[AFQMC, under hydrostatic pressure] rock-salt quicklime (space group Fm-3m), geometry optimized with r2SCAN (remark: in a supercell of 8 atoms, carried to the infinite crystal by the RPA): bulk modulus = 114 GPa; vs measured: bulk modulus = 105.9 GPa (rocksalt)
[r2SCAN+D4] Fe2SiO4 (space group Pnma): bulk modulus = 144 GPa; vs measured: bulk modulus = 134 GPa (fayalite, single crystal, pressure derivative assumed 4, static compression XRD)
[r2SCAN+D3] fcc calcium (space group Fm-3m): bulk modulus = 18 GPa; vs measured: bulk modulus = 17.2 GPa
[PBE0, Reuss's bound, as under hydrostatic pressure] eitelite C2MgNa2O6: bulk modulus = 66 GPa; vs measured: bulk modulus = 71.1 GPa (single crystal, synchrotron single-crystal XRD in a diamond-anvil cell to 13.7 GPa)
[rVV10] rhombohedral Al3H6KO14S2 (space group R-3m): bulk modulus = 69 GPa
[DFT-LDA] TiBe12 (space group I4/mmm): bulk modulus = 137 GPa; vs measured: bulk modulus = 136 GPa (ceramic, ultrasonic velocity)
[PBE0, Reuss's bound, as under hydrostatic pressure] rhombohedral Bi2Te3 (space group R-3m): bulk modulus = 12 GPa; vs measured: bulk modulus = 32.5 GPa (alpha, rhombohedral tetradymite)
[vdW-DF3-opt2, Reuss's bound, as under hydrostatic pressure] orthorhombic cesium lead tribromide (remark: it relaxed far from the starting structure): bulk modulus = 16 GPa; vs measured: bulk modulus = 17.5 GPa (orthorhombic perovskite, 300 K, high-pressure synchrotron powder XRD)
[LAK] zircon-type ZrSiO4: bulk modulus = 222 GPa; vs measured: bulk modulus = 234 GPa (zircon, single crystal, 298 K, assumed K' of 4; data considered anomalous, high-pressure X-ray diffraction)
[r2SCAN+rVV10] rhombohedral boron carbide: bulk modulus = 236 GPa; vs measured: bulk modulus = 254 GPa (rhombohedral, 298 K)
[r2SCAN, Reuss's bound, as under hydrostatic pressure] orthorhombic sodium nitrite (space group Imm2): bulk modulus = 29 GPa; vs measured: bulk modulus = 21.9 GPa (single crystal, diamond-anvil single-crystal XRD)
[rVV10] antifluorite magnesium plumbide: bulk modulus = 33 GPa; vs measured: bulk modulus = 38.6 GPa
[revPBE+D3] C (space group Fd-3m): bulk modulus = 441 GPa; vs measured: bulk modulus = 441.8 GPa (diamond, single crystal, 300.7 K, adiabatic)
[vdW-DF2] wurtzite indium(III) nitride (space group P6_3mc): bulk modulus = 101 GPa; vs measured: bulk modulus = 126 GPa (powder)
[vdW-DF2] rock-salt potassium bromide: bulk modulus = 16 GPa; vs measured: bulk modulus = 14.8 GPa (rocksalt, 293 K)
[r2SCAN+rVV10] CInTi2 MAX phase: bulk modulus = 142 GPa; vs measured: bulk modulus = 148 GPa (211 MAX phase, hexagonal, powder, 300 K, high-pressure synchrotron XRD in DAC)